Simulation summary

Formula  Symmetry  System  Theory  Remark  Result  observed
LiNbSO  Pmm2  -1.6% uniaxial strain along [100]  MACE-MPA-0 (machine-learned potential)  -  total energy per atom referenced to zero strain 1.587 meV atom⁻¹; axial stress under uniaxial loading (tensile positive) -1.997 GPa  -
rutile TiO2  -  -  GW (G₀W₀@PBE)  -  calculated VBM–CBM gap 3.00 eV  band gap 3.0 eV (rutile, direct)
In3AlN3Sb  Pm  -  PET-OMat-S (machine-learned potential)  -  lowest zone-centre optic mode frequency (negative when imaginary) 46.95 cm^-1  -
Ga2AlAs3  I-4m2  +3% biaxial strain in the (001) plane, other dimensions held  GW (G₀W₀@PBE)  -  calculated minimum direct band gap 0.803 eV  -
Mg3NH3  Pm-3m  -  DFT-LDA  without LO-TO splitting  highest Γ-point phonon frequency 1042 cm^-1  -
LiC  Immm  -2.4% biaxial strain in the (001) plane  GGA-PBEsol  -  total energy per atom referenced to zero strain 5.864 meV atom⁻¹; mean biaxial stress (tension positive) -3.312 GPa  -
GdCo2Si2  I4/mmm  -  GGA-PBE  -  net spin moment 1.42 μB per atom  -
GaAlO3  R3m  -3% uniaxial strain along [1-100], other dimensions held  PBE+D3(BJ)  -  average distance from each atom to its closest neighbor 1.838 Å; shortest Ga–X distance (X in the first shell) 1.824 Å; longest Ga bond length in the first coordination shell 1.830 Å  -
BaPbHf2O6  P4/mmm  -  HSE  -  calculated VBM–CBM gap 4.74 eV  -
D022 TiAl3  I4/mmm  -2.4% uniaxial strain along [110]  DFT-LDA  -  electronic density of states near the Fermi level (within about 0.2 eV) 0.399 states/eV per atom; average electron speed at the Fermi level 4.870 10⁵ m/s; total energy per atom referenced to zero strain 8.213 meV atom⁻¹; axial stress under uniaxial loading (tensile positive) -7.538 GPa  -
SrCaTa2O6  P4/mmm  -  SevenNet-0 (machine-learned potential)  -  compression modulus 180 GPa  -
Na2La2Si3O10  I4/mmm  -2.4% biaxial strain in the (001) plane  PET-OMAD-S (machine-learned potential)  -  mean atomic volume 10.7 Å^3/atom  -
Sb2GaP3  P-6m2  -  GGA-PBEsol  -  a-axis length 4.503 Å; c-axis length 8.376 Å; crystal density 4.585 g/cm³; average distance from each atom to its closest neighbor 2.597 Å  -
WMoN2  P3m1  +1.5% biaxial strain in the (0001) plane  PET-OMat-S (machine-learned potential)  -  mean atomic volume 10.4 Å^3/atom  -
rhombohedral Sb  R-3m  at 1 GPa  GGA-PBE  doubtful  electronic density of states near the Fermi level (within about 0.2 eV) 0.083 states/eV per atom  -
SnMo3SeTe7  P3m1  -  GGA-PBEsol  -  electronic density of states near the Fermi level (within about 0.4 eV) 0.262 states/eV per atom  -
cubic perovskite AgMgF3  -  -  GGA-PBE  -  mean atomic volume 12.9 Å^3/atom  -
NiFe  P-6m2  -0.8% uniaxial strain along [1-100]  GGA-PBE  -  electronic density of states near the Fermi level (within about 0.2 eV) 0.879 states/eV per atom; average electron speed at the Fermi level 3.281 10⁵ m/s; degree of spin polarisation around EF -58.03 %; maximum spin magnetic moment on a single atom 2.514 μ_B; total energy per atom referenced to zero strain 0.512 meV atom⁻¹; axial stress under uniaxial loading (tensile positive) -1.535 GPa  unstrained Fe0.5Ni0.5 (alloy, Fm-3m): ordered moment 2.6 μB (for Fe, neutron diffraction and magnetometry)
YPdTlO4  I4mm  -  GGA-PBE  -  crystal density 8.165 g/cm³; average distance from each atom to its closest neighbor 2.167 Å; a-axis length 3.981 Å; c-axis length 11.90 Å; ⟨dNN⟩ (Tl site, 4-fold coordination) 2.319 Å  -
MoSeTe  P-6m2  +2.4% biaxial strain in the (0001) plane  rev-vdW-DF2  -  lowest zone-centre optic mode frequency (negative when imaginary) 24.20 cm^-1  -
Mg2HgSeTe2  I-4m2  on the lattice of Cd2HgSeTe2  PET-OMAD-S (machine-learned potential)  without LO-TO splitting  highest Γ-point phonon frequency 266 cm^-1  -
zinc-blende AlP  -  -  SevenNet-l3i5 (machine-learned potential)  without LO-TO splitting  highest Γ-point phonon frequency 394 cm^-1  zone-centre TO phonon 54.5 meV, or 440 cm⁻¹ (zincblende)
ZnFeO2  P4/mmm  -  GGA-PBEsol  -  net spin moment 1.01 μB per atom  -
WN2  P63/mmc  +2.4% uniaxial strain along [0001], other dimensions held  GGA-PBE  -  lowest zone-centre optic mode frequency (negative when imaginary) 120.9 cm^-1; average ε∞ 14.48; directionally averaged long-wavelength refractive index 3.805  -
InAlSe3  P63/mmc  on the lattice of InAlS3  GGA-PBE  -  compression modulus 122 GPa  -
cubic perovskite CsGeI3  -  -  GGA-PBEsol  -  hole conductivity effective mass (directional harmonic mean) 0.034 m_0  -
Cd3ZnTe2Se2  Pm  -1.5% biaxial strain in the (001) plane  GGA-PBEsol  -  longest Se bond length in the first coordination shell 2.653 Å; (001) out-of-plane strain 1.518 %  -
GeBiSb3Te7  P3m1  -  DFT-LDA  doubtful: it includes the strain energy of another functional's geometry  formation energy from the elements -0.11 eV/atom  -
In3GaAs4  Pmmm  at 3 GPa  PET-MAD-S 1.6 (machine-learned potential)  doubtful: it relaxed to a cell whose proportions differ from the given one's by over 8%  mean atomic volume 21.4 Å^3/atom  -
TiSi3O8  P-4m2  -1% uniaxial strain along [001]  GGA-PBEsol  -  calculated minimum direct band gap 4.329 eV  -
orthorhombic PdGe  -  +0.5% uniaxial strain along [100]  SevenNet-0 (machine-learned potential)  -  mean atomic volume 16.6 Å^3/atom  unstrained PdGe (Pnma): volume 15.75 Å³/atom (diffraction)
LiMo3Se6  P-3m1  on the lattice of LiTi3Se6  PBE+D3(BJ)  -  average distance from each atom to its closest neighbor 2.579 Å; ⟨dNN⟩ (Mo site, 6-fold coordination) 2.580 Å  -